crystal; symmetry; case; method; remark; result; experiment
V4Zn5; I4/mmm; In substituting for Zn (8-fold site), 20% In; LDA; doubtful: the average over energy may be far from the value at the Fermi level itself, and can even change the other way; density of states within about 0.4 eV of the Fermi energy 0.613 states/eV per atom; -
delafossite silver gallium oxide; #166; -; r²SCAN; -; "a-axis length 2.991 Å; c 18.63 Å"; a = 2.991, c = 18.555 Å (3-layer polytype, powder XRD)
BaSrHf2O6; #65; neutral vacancy on the O sublattice (V_O) (site 1 of 2), 30-atom cell, from the pure elements; optB88-vdW; doubtful: it includes the strain energy of another functional's geometry; defect formation enthalpy ΔHf 7.35 eV; -
GaAl5PSb3As2; #6; -; PET-OMat-S (machine-learned potential); -; ΔHf -0.28 eV atom⁻¹; -
CdZn2S2Se; #156; neutral vacancy on the S sublattice (V_S) (next to 1 Cd and 3 Zn), 24-atom cell, from the pure elements; r²SCAN; doubtful: it includes the strain energy of another functional's geometry; defect formation enthalpy ΔHf 3.47 eV; -
Mg2Bi3SbO12; Cmm2; -; HSE03; doubtful: it includes the strain energy of another functional's geometry; mixing energy relative to MgBi2O6 and MgSb2O6 in the P42/mnm structure 3.816 meV atom⁻¹; -
chromium metal (Cr); -; (001) thin film, about 10 Å thick, with Co for the outermost Cr; LDA; -; magnetic moment 0.34 μB per atom; -
MoGeSi; #107; Mn dopant on a Mo site (Mn_Mo), 1 in 9; PBE; -; "density of states within about 0.4 eV of the Fermi energy 0.236 states/eV per atom; spin polarization near EF 15.54 %; M_tot per cell 0.786 Bohr magnetons; maximum site-projected spin moment 0.818 Bohr magnetons"; -
In2AlGaO6; #6; -; PBE; -; "VRH shear modulus G 77.89 GPa; VRH-averaged elastic modulus E 203.4 GPa; highest Gamma-point phonon wavenumber of the calculated cell 627.9 cm⁻¹; mixing energy relative to InAlO3 and InGaO3 in the R3m structure 0.252 meV atom⁻¹; ν_VRH 0.306; polycrystalline longitudinal sound velocity 6.789 km/s"; -
CrTiZrN3; #44; (010) face, 6.6 Å film; r²SCAN; -; "density of states within about 0.2 eV of the Fermi energy 0.350 states/eV per atom; spin polarization near EF 5.70 %; maximum site-projected spin moment 3.176 Bohr magnetons"; -
zinc-blende ZnS; -; (110) face, 3.8 Å film; PET-MAD-S 1.6 (machine-learned potential); -; surface energy per unit area 0.45 J/m^2; -
Pt2GeSi; #11; -; MACE-MPA-0 (machine-learned potential); -; bulk modulus 171 GPa; -